Crystal, Space group, Case, Functional, Result, lab value
InSnO3F, Amm2, -, r2SCAN+rVV10, calculated Kane parameter Ep for the transition across the lowest direct bandgap 0.52 eV, -
tin niobium sulfide (SnNbS2), P6_3/mmc, -, DFT (r2SCAN), ΔHf -1.0 eV atom⁻¹, -
huntite-type YAl3(BO3)4, -, -, DFT (r2SCAN), cell volume per atom 9 Å3/atom, volume 9.03 Å³/atom (diffraction)
CaMgGe2O6, C2/c, -, DFT (r2SCAN), largest principal effective mass of holes 7.92 m0; energy separation to the next band at the valence band maximum 0.20 eV; smallest vertical gap to the next band up among states near the conduction band edge 1.91 eV; smallest energy separation to the next band among states near the valence band maximum 0.10 eV; absolute CBM offset between spin channels 0.00 eV; energy separation between the VBM and the opposite-spin valence band edge 0.00 eV, -
lithium scandium sulfide (LiScS2), P-3m1, -, r2SCAN+rVV10, ρ_calc 2.70 g/cm^3; signed distance to the hull of all other phases (positive above) 29 meV per atom; cohesion energy 5.01 eV atom⁻¹, -
rock salt BaO, Fm-3m, -, DFT (r2SCAN), ρ_calc 5.98 g/cm^3; signed distance to the hull of all other phases (positive above) -511 meV per atom; cohesion energy 5.20 eV atom⁻¹, "density 5.992 g/cm³ (cubic, single crystal, 298 K), cohesive energy 233.3 kcal/mol, or 5.058 eV per atom (experimental atomization energy per formula unit)"
Li3VS4, Pmn21, -, "r2SCAN, at 0 K, by one route", spontaneous polarization 60.8 μC/cm2, -
Cs2GeSbAs, P-1, -, r2SCAN+rVV10, magnetization M 0.0 Bohr magnetons per atom, -
indium gallium nitride (InGa2N3), Cmc2_1, -, hybrid DFT (HSE06), magnetization M 0.0 Bohr magnetons per atom, -
Lu(H2PO2)3, R-3, -, DFT (r2SCAN), magnetization M 0.0 Bohr magnetons per atom, -
TaHSe2, R3m, -, DFT (r2SCAN), smallest direct gap of the r2SCAN band structure underlying the model 2.31 eV, -
Sr3Mg2Au2Te2, R-3m, -, r2SCAN+rVV10, cell volume per atom 31 Å3/atom, -
Cs2Al[B(OH)4](OH)4, P-4, gap: G0W0, "the Bethe-Salpeter equation (on r2SCAN's bands, from G0W0's gap)", calculated energy of the lowest optically active exciton (with Eg from G0W0) 7.51 eV, -
ordered LiI0.5Cl0.5, Fd-3m, -, "HSE06, on the structure from r2SCAN+rVV10, of the electrons alone, at long wavelengths", Δn (HSE06) 0.000; HSE06 refractive index 1.857, -
intermetallic RbBi, P4/mmm, -, vdW-DF-cx, ρ_calc 6.47 g/cm^3; D(EF) 0.435 per eV per atom, -
AgPTe2, R-3m, -, r2SCAN+rVV10, magnetization M 0.0 Bohr magnetons per atom, -